DFT results

compound, space group, case, functional, remark, result, experiment
Zn₂Mn₂Nb₂O₉, P3̄c1, -, r2SCAN+U, -, average second-order on-site IFC of Zn atoms 135 N/m; average second-order on-site IFC of Mn atoms 135 N/m; average second-order on-site IFC of Nb atoms 523 N/m; average second-order on-site IFC of O atoms 199 N/m, -
Li₄Ca₂MgSi₂N₆, C2/m, n-type carriers, r2SCAN with spin–orbit coupling, -, peak relaxation-time-normalized power factor at 300 K with S at least 100 μV K⁻¹ in absolute value 6.8 ×10¹⁰ W/(m K² s), -
AgAlSnTe₄, I4̄, holes, HSE06 with spin–orbit coupling, -, 600 K Seebeck coefficient when doped to 1e+18 carriers per cubic centimeter 488 μV/K; 600 K Seebeck coefficient when doped to 1e+19 carriers per cubic centimeter 301 μV/K; 600 K Seebeck coefficient when doped to 1e+20 carriers per cubic centimeter 168 μV/K; 600 K Seebeck coefficient when doped to 1e+21 carriers per cubic centimeter 85 μV/K, -
krausite (KFe(SO₄)₂·H₂O), -, -, HSE06, -, high-frequency dielectric constant 2.67; refractive index 1.63; birefringence 0.141; normal-incidence reflectivity from ε∞ 0.058; electronic dipole polarizability 15.4 Å³ per formula unit, "refractive index 1.65 (krausite, at 589 nm, single listed value)"
Cd4SeS3, Pmn21, holes, r2SCAN with spin–orbit coupling, -, 600 K Seebeck coefficient when doped to 1e+18 carriers per cubic centimeter 660 μV/K; 600 K Seebeck coefficient when doped to 1e+19 carriers per cubic centimeter 463 μV/K; 600 K Seebeck coefficient when doped to 1e+20 carriers per cubic centimeter 272 μV/K; 600 K Seebeck coefficient when doped to 1e+21 carriers per cubic centimeter 116 μV/K, -
CuTaS₃, Pnma, T = 300 K, r²SCAN, -, frequency below which phonons contribute 50% of κL 40 cm^-1; frequency below which phonons contribute 90% of κL 89 cm^-1, -
Ba₃(PSe₄)(PO₄), P1̄, -, r²SCAN, -, heat capacity per unit mass at constant volume and 298 K 0.313 J/g·K, -
GaAl₂N₃, Cc, -, r²SCAN, -, "maximum squared thickness-shear coupling factor 1.5 %; maximum effective transverse piezoelectric coefficient e31,f 0.47 C/m²; largest piezoelectric energy harvesting (PEH) figure of merit 2.9 GPa", -
CuAl₂CrTi₂S₈, Cm, -, r2SCAN+U and HSE06, -, second-order elastic constant C46 7.2 GPa, -
cubic gallium nitride, -, holes, PBEsol on HSE06 bands with spin–orbit coupling, -, phonon cutoff energy 91 meV, -
ScVO₄ (scandium vanadate), Cmcm, -, r²SCAN, -, mean atomic volume 13 Å^3/atom, "ScVO4 (I41/amd): volume 11.79 Å³/atom (296 K, diffraction)"
YRu₂P₂, I4/mmm, -, r²SCAN, -, one-dimensional r.m.s. amplitude of vibration of yttrium atoms at 298 K 0.074 Å; one-dimensional r.m.s. amplitude of vibration of ruthenium atoms at 298 K 0.058 Å; one-dimensional r.m.s. amplitude of vibration of phosphorus atoms at 298 K 0.063 Å, -
BeZnSi₂As₄, I4̄, -, HSE06 with spin–orbit coupling, -, intrinsic S at 900 K -103 μV/K, -
Ba2Te3, P-1, -, r2SCAN with spin–orbit coupling, "The undoped crystal's own electrons and holes change the coefficient by 10 μV/K or more up to 10¹⁸ per cm³ at 900 K, and the second set's often at heavier doping and lower temperature too. Those values hang on the gap, and on giving electrons and holes the same relaxation time. r2SCAN usually makes a gap too narrow. HSE06 gives these bands a gap of 1.41 eV", intrinsic electrical conductivity in the most conductive direction divided by the relaxation time at 600 K 0.0016 ×10¹⁸ per Ω m s; intrinsic electrical conductivity in the most conductive direction divided by the relaxation time at 900 K 0.090 ×10¹⁸ per Ω m s; intrinsic conductivity per relaxation time σ/τ at 600 K along the second most conductive axis 0.00028 ×10¹⁸ per Ω m s; intrinsic conductivity per relaxation time σ/τ at 900 K along the second most conductive axis 0.013 ×10¹⁸ per Ω m s; undoped σ/τ along the least conducting axis at 600 K 0.00012 ×10¹⁸ per Ω m s; undoped σ/τ along the least conducting axis at 900 K 0.0070 ×10¹⁸ per Ω m s, -
Mg₂In₂SeS₄, P3̄m1, T = 300 K, r2SCAN+rVV10, -, median mean free path of heat carriers 42 nm; median group velocity vg of the heat carriers 2.2 km s⁻¹; median phonon lifetime (heat-carrying modes) 20 ps, -
ordered Cd₀.₅Zn₀.₅Se, Pmn2₁, -, r²SCAN, -, Kurtz–Perry effective second-harmonic generation coefficient dKP 13.4 pm/V; maximum SHG coefficient d for parallel pump and harmonic polarizations 27.2 pm/V; Miller δ 0.086 pm/V, -
AgBiFe₂O₆(O₂), P1, -, HSE06, -, high-frequency dielectric constant 9.41; refractive index 3.07; birefringence 1.018; normal-incidence reflectivity from ε∞ 0.258; electronic dipole polarizability 27.5 Å³ per formula unit, -
CrVAsO₆, P4₂nm, -, r2SCAN+U and HSE06, -, static dielectric constant ε0 21, -
MgGa₂SnAs₄, I4̄2m, -, r2SCAN+rVV10 and r2SCAN, -, largest longitudinal piezoelectric stress constant 0.07 C/m²; maximum longitudinal piezoelectric strain coefficient 0.8 pC/N; highest piezoelectric d constant for shear deformation 2.6 pC/N; hydrostatic piezoelectric strain coefficient (magnitude) 0.0 pC/N; largest longitudinal open-circuit electric field per unit uniaxial stress 6.5 mV m/N; square of the maximum thickness-mode electromechanical coupling factor 0.0 %, -
lautite (CuAsS), Pnma, holes, HSE06 with spin–orbit coupling, -, 600 K Seebeck coefficient when doped to 1e+18 carriers per cubic centimeter 482 μV/K; 600 K Seebeck coefficient when doped to 1e+19 carriers per cubic centimeter 341 μV/K; 600 K Seebeck coefficient when doped to 1e+20 carriers per cubic centimeter 180 μV/K; 600 K Seebeck coefficient when doped to 1e+21 carriers per cubic centimeter 80 μV/K, -
TiP-type hafnium phosphide, P6₃/mmc, -, r²SCAN, -, electron-phonon coupling strength 0.26; percentage of the electron-phonon coupling constant λ from the three lowest branches 21 %; superconducting transition temperature 0.00 K; Tc (anisotropic) 0.00 K; Sommerfeld constant γ including the electron-phonon factor (1 + λ) 1.7 mJ/(K² mol of formula units); spin-summed density of states at the Fermi energy 0.28 per eV per atom, -
B-tantalum pentoxide, -, holes, HSE06 with spin–orbit coupling, -, maximum power factor divided by relaxation time at 300 K 9.0 ×10¹⁰ W/(m K² s); maximum power factor divided by relaxation time at 600 K 18 ×10¹⁰ W/(m K² s); maximum power factor divided by relaxation time at 900 K 26 ×10¹⁰ W/(m K² s), -
AgAs₂, P2₁/c, holes, r2SCAN with spin–orbit coupling, "The undoped crystal's own electrons and holes change the coefficient by 10 μV/K or more up to 10¹⁸ per cm³ at 600 K and up to 10¹⁹ at 900 K, and the second set's often at heavier doping and lower temperature too. Those values, of which some even have their sign reversed, hang on the gap, and on giving electrons and holes the same relaxation time. r2SCAN usually makes a gap too narrow. HSE06 gives these bands a gap of 0.95 eV", maximum power factor divided by relaxation time at 300 K 19 ×10¹⁰ W/(m K² s); maximum power factor divided by relaxation time at 600 K 47 ×10¹⁰ W/(m K² s); maximum power factor divided by relaxation time at 900 K 66 ×10¹⁰ W/(m K² s), -
ZnGeAsP, I2₁2₁2₁, T = 300 K, r²SCAN, -, intragrain lattice thermal conductivity along a for a grain size of 100 nm 7.6 W/(m K); intragranular κ_lat along the b axis (grain size 100 nm) 8.1 W/(m K); intragranular κ_lat along the c axis (grain size 100 nm) 6.8 W/(m K), -
SrPtGe, P2₁3, n-type carriers, r2SCAN with spin–orbit coupling, "The undoped crystal's own electrons and holes change the coefficient by 10 μV/K or more up to 10²¹ per cm³ at 300 K, up to 10²¹ at 600 K and up to 10²¹ at 900 K, and the second set's often at heavier doping and lower temperature too. Those values, of which some even have their sign reversed, hang on the overlap, and on giving electrons and holes the same relaxation time. HSE06 gives these bands no gap", 600 K Seebeck coefficient when doped to 1e+18 carriers per cubic centimeter 14 μV/K; 600 K Seebeck coefficient when doped to 1e+19 carriers per cubic centimeter 14 μV/K; 600 K Seebeck coefficient when doped to 1e+20 carriers per cubic centimeter 14 μV/K; 600 K Seebeck coefficient when doped to 1e+21 carriers per cubic centimeter 13 μV/K, -
Bi₂FeF₈, C2/m, -, r2SCAN+U and HSE06, -, strongest infrared line wavenumber 143 cm^-1; intensity of the strongest IR band 790 km/mol; summed IR intensity ΣI_IR 4211 km/mol; highest polar LO phonon frequency 583 cm^-1, -
La₂O₃ (lanthanum oxide), R3̄c, T = 300 K, r²SCAN, -, lattice thermal conductivity 5.3 W/(m K); isotopically pure lattice thermal conductivity 5.3 W/(m K); phonon thermal conductivity for a grain size of 100 nm 3.5 W/(m K); thermal diffusivity α (lattice only) 2.6 mm²/s; CV/V 2.06 MJ/(m³ K); heat-capacity-weighted anharmonic linewidth-to-frequency ratio in percent 3.2, -
irarsite (IrAsS), P2₁3, -, r²SCAN, -, largest component of the Pockels tensor 0.12 pm/V; max. electro-optic FOM (n³r) 6.18 pm/V; largest n³r divided by the dielectric constant along the field 0.37 pm/V; refractive index 3.719, -
Ca₆GeO₈, Fm3̄m, -, r²SCAN, -, highest polar LO phonon frequency 597 cm^-1, -
LuOBr, P4/nmm, electrons, r2SCAN with spin–orbit coupling, -, peak relaxation-time-normalized power factor at 300 K with S at least 100 μV K⁻¹ in absolute value 3.7 ×10¹⁰ W/(m K² s); peak relaxation-time-normalized power factor at 600 K with S at least 100 μV K⁻¹ in absolute value 12 ×10¹⁰ W/(m K² s), -
Ba₃P₂S₈ (barium orthothiophosphate), P3̄m1, holes, r2SCAN with spin–orbit coupling, -, 600 K Seebeck coefficient when doped to 1e+18 carriers per cubic centimeter 606 μV/K; 600 K Seebeck coefficient when doped to 1e+19 carriers per cubic centimeter 409 μV/K; 600 K Seebeck coefficient when doped to 1e+20 carriers per cubic centimeter 218 μV/K; 600 K Seebeck coefficient when doped to 1e+21 carriers per cubic centimeter 106 μV/K, -
Co₈Ir, I4/mmm, -, r²SCAN, -, average second-order on-site IFC of Co atoms 151 N/m; average second-order on-site IFC of Ir atoms 226 N/m, -